Calculated properties

NbMoN2 (space group P-6m2), at 2.5 GPa; DFT (PBEsol); volume per atom 10.2 Å³/atom
HfSi2C3 (space group P6_3mc); GLLB-SC; hole effective mass mh* harmonically averaged over directions 0.551 mₑ
TaVO5 (space group C2/m); DFT (PBE); volume per atom 13.2 Å³/atom; vs measured: TaVO5 (Pnma): volume = 16.19 Å³/atom (diffraction)
InGaN2 (space group P-4m2), +1% [110] uniaxial strain; PET-OMAD-S (machine-learned potential); total energy per atom referenced to zero strain 0.502 meV per atom; uniaxial stress (+ tensile, − compressive) 1.204 GPa
rock-salt AgCl (space group Fm-3m), +0.75% uniaxial strain along [110]; DFT (LDA); volume per atom 19.4 Å³/atom; vs measured: unstrained AgCl (Fm-3m): volume = 21.33 Å³/atom (diffraction)
HfZr3N4 (space group C2/m), +0.8% [010] uniaxial strain; rev-vdW-DF2; electronic density of states near the Fermi level (within about 0.2 eV) 0.312 states/eV per atom
W3MoO12 (space group Amm2); DFT (r2SCAN) (remark: doubtful); hole effective mass mh* harmonically averaged over directions 1.605 mₑ
BiNbAs2I2 (space group Imm2); PET-OMAD-S (machine-learned potential); polycrystalline shear modulus in the Voigt-Reuss-Hill approximation 10.70 GPa; E_VRH 26.14 GPa
BaSrF4 (space group P4/mmm), +2% biaxial (100) strain at constant perpendicular cell length; DFT (PBE); calculated bandgap 6.29 eV
Ca3Zr3Sn2C2 (space group P-4m2); DFT (PBEsol); volume per atom 20.6 Å³/atom
V2S3Se, 2D form, under an in-plane biaxial strain of +4%; WC; total magnetic moment per atom 0.30 μ_B/atom
Ta2Ag (space group I4/mcm); WC; electronic density of states near the Fermi level (within about 0.2 eV) 0.794 states/eV per atom